HSE06 predicts that tetragonal Cd4Te3Se [I-42m] has a formation enthalpy of -0.6 eV/atom. PBEsol gives tetragonal BiSn4PbAuAg [I-4] a formation enthalpy of 0.1 eV/atom. r2SCAN gives orthorhombic tin diselenide [Pnma] a formation enthalpy of -0.4 eV/atom. In the lab, SnSe2 (P-3m1) shows a formation enthalpy of -120 kJ/mol (298 K, thermochemical tables). r²SCAN+rVV10 gives orthorhombic VPdTe2 [Pmna] a formation enthalpy of -0.4 eV/atom. r2SCAN predicts that bcc chromium has a formation enthalpy of 0.0 eV/atom. r2SCAN predicts that orthorhombic Au5MgBa3 [Pmmn] has a formation enthalpy of -0.8 eV/atom. r2SCAN gives tetragonal Al9Hg [P4/nmm] (without spin polarization) a formation enthalpy of 0.0 eV/atom. r²SCAN+rVV10 gives Ra2Nb2O7 [Cmc21] a formation enthalpy of -3.2 eV/atom. r2SCAN gives orthorhombic dipotassium cyanurate [Cmcm] a formation enthalpy of -1.0 eV/atom. r2SCAN predicts that tetragonal VNb2O6 [P42/mnm] has a formation enthalpy of -2.8 eV/atom. r²SCAN+rVV10 gives monoclinic CdCu2SiS4 [C2/m] a formation enthalpy of -0.5 eV/atom. r2SCAN gives monoclinic BeSi16C13N2 [Pm] a formation enthalpy of -0.2 eV/atom. r2SCAN gives rhombohedral AlNaGe [R-3m] a formation enthalpy of -0.2 eV/atom. r²SCAN+D4 gives monoclinic uranyl selenite [P21/m] a formation enthalpy of -2.2 eV/atom. As measured, it has a formation enthalpy of -1522 kJ/mol (298.15 K). HSE06 predicts that Ba2InZrO5F [P4mm] has a formation enthalpy of -2.9 eV/atom. r2SCAN predicts that cubic lutetium sulfide [Ia-3] has a formation enthalpy of -2.3 eV/atom.